{"formula": "strontium magnesium pyrophosphate", "sg": "C2", "lab value": "SrMgP2O7 (P21/c): volume 12.72 Å³/atom (293 K, diffraction)", "xc": "GGA-PBEsol", "volume [Å³/atom]": 12}
{"formula": "BaSr3Ca4Sn4", "sg": "Pm", "xc": "HSE", "volume [Å³/atom]": 36}
{"formula": "LaWO4", "sg": "C2/c", "xc": "PET-OMAD-S (machine-learned potential)", "volume [Å³/atom]": 14}
{"formula": "BaAs", "sg": "P-62m", "xc": "r²SCAN", "volume [Å³/atom]": 36}
{"formula": "Ta3Mo8", "sg": "C2/m", "xc": "r²SCAN", "volume [Å³/atom]": 16}
{"formula": "tantalum phosphide", "sg": "I41md", "xc": "GGA-PBEsol", "volume [Å³/atom]": 15}
{"formula": "MgInBi", "sg": "F-43m", "xc": "GGA-PBEsol", "volume [Å³/atom]": 29}
{"formula": "Sc3Ga5N8", "sg": "I-4m2", "xc": "HSE", "volume [Å³/atom]": 13}